Computed values

Crystal	Symmetry	System	Theory	Remark	Result	measured
MoSSe	P-3m1	sheet, 4 layers	PBE+D3(BJ)	-	calculated band gap 0.7 eV	MoSSe (Janus 1H monolayer, P3m1): optical gap 1.75 eV (monolayer, 77 K, photoluminescence)
Al₂F₉Fe	P3̄m1, No. 164	-	r²SCAN	doubtful: it includes the strain energy of another functional's geometry	formation energy -3.4 eV per atom	-
(010) GeN₄Si₂ surface	P2₁/m, No. 11	7.4 Å thick	GGA-PBE	doubtful: it includes the strain energy of another functional's geometry	surface energy 2.4 J/m²	-
LiMg₁₄Zr	Amm2, No. 38	-	GGA-PBEsol	-	density of states within about 0.4 eV of the Fermi level 0.488 states/eV per atom	-
TiV2NbO8	Pmmm	-	GGA-PBEsol	-	density of states within about 0.4 eV of the Fermi level 0.458 states/eV per atom; spin polarisation near the Fermi level 82.27 %; largest spin moment on one atom 1.105 μB	-
GaB5As6	Cm	Se substituting for As (site 5 of 6), 1 in 18	r²SCAN	-	calculated widest gap near the Fermi level 0.456 eV; calculated gap between filled and empty levels 0.000 eV	-
(100) As₂CuGd surface	P4/nmm, No. 129	3.9 Å thick	GGA-PBE	-	magnetic moment 1.7 μB per atom	-
LiH	R-3m	Zn substituting for Li, under -2.4% of biaxial strain in the (111) plane, 1 in 27	GGA-PBEsol	doubtful	lattice constant c 6.962 Å	-
MgV2O6	C2/m	-	GGA-PBE	-	volume 14 Å³ per atom	volume 11.28 Å³/atom (diffraction)
(100) InLiO₂ surface	I4₁/amd, No. 141	10.8 Å thick	GGA-PBE	-	ionization energy 5.5 eV	-
BiSbSe3	R3m	sheet, 2 layers	MACE-MPA-0+D3(BJ) (machine-learned potential)	-	cleavage energy 0.4 J/m²	-
TiZr2SiO8	C2/m	-	GGA-PBEsol	doubtful: it includes the strain energy of another functional's geometry	formation energy -3.1 eV per atom	-
(112̄0) Ge₂Sn surface	P3m1, No. 156	H-terminated 8.5 Å slab	GGA-PBEsol	-	electron affinity 3.8 eV	-
sulvanite Cu3VS4	P-43m	Sn substituting for V, 1 in 4	GGA-PBE	-	lattice constant a 5.492 Å; mean distance from the doped site to its 4 nearest neighbours 2.419 Å; change in volume per atom 3.145 %	-
AlAsGaSb	R3m, No. 160	-	r²SCAN	-	electron effective mass 0.10 electron masses	-
ε-Au₃In	-	-	LDA	doubtful: it includes the strain energy of another functional's geometry	formation energy -0.1 eV per atom	-